Simulation summary

yuanjiangite (AuSn), (112̄0) slab, 8.6 Å thin film by DFT-LDA => mean distance to the closest neighbouring atom 2.775 Å, separation of the film's two opposite outermost atomic planes 6.498 Å, minimum distance between any two atoms 2.756 Å
(110)-oriented Li₄BaP₂ surface (I4₁/amd), 6.6 Å thin film by DFT (PBEsol) => surface energy 0.7 J/m2
gamma-copper(I) iodide, neutral F interstitial, 32-atom simulation cell, Cu-rich chemical potentials by DFT (PBEsol) => defect formation energy -1.7 eV
ordered Sn₀.₂₅Ge₀.₇₅ (P6₃mc), neutral native Sn interstitial, 32-atom simulation cell, Sn-rich chemical potentials by PBE+D3(BJ) (remark: doubtful: it includes the strain energy of another functional's geometry) => defect formation energy 2.0 eV
ordered InSe₀.₅S₀.₅ (Cm), nanosheet, 2L by PBE+D3(BJ) => cleavage energy 0.3 J/m2
wurtzite cadmium selenide (P6₃mc) by DFT (PBEsol) => average volume per atom 28 Å3/atom [experiment: volume = 28.05 Å³/atom (diffraction)]
Au₄PbBi (F4̄3m), neutral native Pb interstitial, pure-element reservoirs, 24-atom supercell by PBE+D3(BJ) (remark: doubtful: it includes the strain energy of another functional's geometry) => defect formation energy 1.7 eV
MnP-type palladium monosilicide, neutral native Pd interstitial, 32-atom simulation cell, Si-rich chemical potentials by r2SCAN meta-GGA (remark: doubtful: it includes the strain energy of another functional's geometry) => defect formation energy 2.5 eV
Zr₆CoAlGa (P6̄) by DFT (PBEsol) => formation energy -0.4 eV per atom
Hf₂ZrS₆ (R3̄), nanosheet, 2L by PBE+D3(BJ) => harmonic mean of the directional hole effective masses 0.262 m_0
pyrite-type osmium disulfide, neutral Os on the S site, 24-atom simulation cell by DFT (PBE) => avg. 1NN radial relaxation around the defect (+ outward, − inward) 0.028 Å, largest displacement of a host atom 0.118 Å
M-carbon (C) (C2/m) by Tersoff (force field) => average volume per atom 6 Å3/atom [experiment: C (Fd-3m): volume = 5.67 Å³/atom (303 K, diffraction)]
A15 Nb₃Si (Pm3̄n) by PET-OMat-S (machine-learned potential) => arithmetic mean of the Voigt and Reuss shear moduli 58.12 GPa, E_Hill 156.8 GPa, C11 236.0 GPa, C12 141.7 GPa, C44 66.84 GPa, Poisson's ratio (Hill) 0.349
ordered Hf₀.₅Zr₀.₅SSe (Pm), Br incorporated on the Se sublattice (next to 2 Hf and 1 Zr), 1 in every 8 substituted by PET-OMAD-S+D3(BJ) (machine-learned potential) => substitution energy E_sub -0.8 eV
(112̄0)-oriented ordered InP₀.₄As₀.₂Sb₀.₄ surface (R3m), 4.4 Å thin film by MACE-MPA-0 (machine-learned potential) => surface energy 0.4 J/m2
β-tungsten diphosphide by DFT (PBEsol) => density of states within about 0.2 eV of the Fermi energy 0.181 states/eV per atom